Simulation summary

At the B3LYP level, Bi4GeTe7 (P-3m1) (cell and ions relaxed in r2SCAN+rVV10) (remark: it relaxed far from the starting structure) shows a calculated minimum direct band gap of 1.31 eV. Measurements on it find a band gap of 0.21 eV (powder, temperature dependence of resistivity in the intrinsic region).
According to G0W0 from r²SCAN, orthorhombic SiP (Cmc21) (on the r2SCAN+rVV10 structure) has a calculated minimum direct band gap of 2.24 eV. In the lab, it shows a band gap of 1.71 eV.
According to PBE+D3, lithium niobium oxide (LiNb3O8) (P2_1/c) has a calculated minimum direct band gap of 3.23 eV. Measurements on it find a band gap of 3.76 eV (powder, diffuse reflectance).
At the G0W0 from r²SCAN level, Bi3(TeO6)(BO3) (P6_3) (structure from r2SCAN relaxation) shows a calculated minimum direct band gap of 4.64 eV.
At the HSE06 with spin-orbit coupling level, chalcopyrite AgGaS2 (I-42d) (structure from r2SCAN relaxation) shows a calculated minimum direct band gap of 2.24 eV. In the lab, AgGaS2 (I-42d) shows a band gap of 2.73 eV (chalcopyrite, 300 K).
According to G0W0 from r²SCAN, plus r²SCAN's shift by spin-orbit coupling, barium mercury selenide (BaHgSe2) (Pmc2_1) (cell and ions relaxed in r2SCAN+rVV10) has a calculated minimum direct band gap of 1.84 eV. In experiments on it, the band gap is 1.56 eV (optical diffuse reflectance spectroscopy).
At the r²SCAN0 level, stannite Cu2CoSnS4 shows a calculated minimum direct band gap of 2.64 eV.
According to vdW-DF-cx, cubic HgF2 has a calculated minimum direct band gap of 0.86 eV.